First-principles data

With PET-MAD-S 1.6 (machine-learned potential), we obtain for Rb4HCl3 (space group P4/mmm) an elastic stiffness c44 of 6.03 GPa, a νH of 0.249, a polycrystalline longitudinal elastic wave velocity vl of 3.204 km s⁻¹, a transverse elastic wave velocity in the polycrystal of 1.853 km s⁻¹ and a θD from the mean sound velocity of 187.7 K.
Calculations on Bi1 Cl6 Li1 Rb2 (space group No. 123) with PET-OMat-S (machine-learned potential) yield an elastic stiffness c44 of 3.69 GPa.
With DFT-LDA, we obtain for B2 YZn (space group Pm-3m) an elastic stiffness c44 of 46.62 GPa, a νH of 0.288, a polycrystalline longitudinal elastic wave velocity vl of 4.406 km s⁻¹, a transverse elastic wave velocity in the polycrystal of 2.404 km s⁻¹ and a θD from the mean sound velocity of 289.5 K. Experimentally, YZn (Pm-3m) has a C44 of 47.3 GPa (single crystal, single-crystal measurement) and a Debye temperature of 306.8 K (single crystal, from elastic constants, single-crystal elastic constants).
Calculations on Cr2 Mo1 N4 W1 (space group No. 156) with SevenNet-l3i5 (machine-learned potential) yield an elastic stiffness c44 of 46.66 GPa, a νH of 0.368, a polycrystalline longitudinal elastic wave velocity vl of 6.817 km s⁻¹, a transverse elastic wave velocity in the polycrystal of 3.114 km s⁻¹ and a θD from the mean sound velocity of 495.9 K.